Computed values

* Nb<sub>2</sub>TaC<sub>3</sub> [P-6m2, No. 187]: PET-OMAD-S (machine-learned potential) ΔH<sub>f</sub> -0.26 eV/atom
* HfGeSi2O8 [P2]: r2SCAN ΔE relative to the C222 configuration -13.44 meV per atom
* ordered Sn<sub>0.5</sub>Ge<sub>0.5</sub> [C2/m, No. 12], (010) biaxial strain, ε<sub>∥</sub> = +4.5%, ε<sub>⊥</sub> = 0: PBEsol (remark: without LO-TO splitting) maximum zone-center phonon frequency (no LO-TO splitting) 143 cm-1
* Fe3Co2Ni7 [Pmmm]: PBE cell volume per atom 11.1 Å^3/atom
* MoOS [F-43m, No. 216], shear strain of +3.6% between the [001] and [110] directions: SCAN theoretical VBM–CBM gap 0.83 eV
* Mo<sub>2</sub>Sn<sub>2</sub>SSe<sub>7</sub> [P3m1, No. 156]: PBE+D3(BJ) ΔH<sub>f</sub> -0.31 eV/atom
* phenacite-type Ge<sub>3</sub>N<sub>4</sub>, P63 starting geometry: PBE lowest ω<sub>opt</sub>(Γ) (< 0 if imaginary) 105.4 cm-1, mean clamped-ion dielectric constant 5.206, long-wavelength refractive index n<sub>∞</sub> averaged over polarisation directions 2.282; vs experiment: Ge3N4 (Fd-3m): refractive index = 2.4 (Brillouin scattering combined with laser ultrasonics)
* ordered CdS<sub>0.5</sub>Se<sub>0.5</sub> [P3m1, No. 156]: GLLB-SC hole conductivity effective mass (directional harmonic mean) 0.360 m0
* SnRb<sub>2</sub>O<sub>2</sub> [P2<sub>1</sub>2<sub>1</sub>2<sub>1</sub>, No. 19], (001) biaxial strain, ε<sub>∥</sub> = -1.5%, ε<sub>⊥</sub> = 0: PET-OMat-S+D3(BJ) (machine-learned potential) E(ε) − E(0) 2.205 meV per atom, mean biaxial stress (tension positive) -1.000 GPa
* 2H-SnS<sub>2</sub>, (0001) plane strained biaxially by -1.6%: PBE+D3(BJ) lowest ω<sub>opt</sub>(Γ) (< 0 if imaginary) 206.2 cm-1, mean clamped-ion dielectric constant 7.877; vs experiment: unstrained SnS2 (P-3m1): electronic permittivity = 7.6 (in the basal plane)
* InGaN2 [P3m1]: PET-OMAD-S (machine-learned potential) lowest ω<sub>opt</sub>(Γ) (< 0 if imaginary) 64.74 cm-1
* InGa5PAs5 [P3m1]: HSE06 theoretical VBM–CBM gap 0.93 eV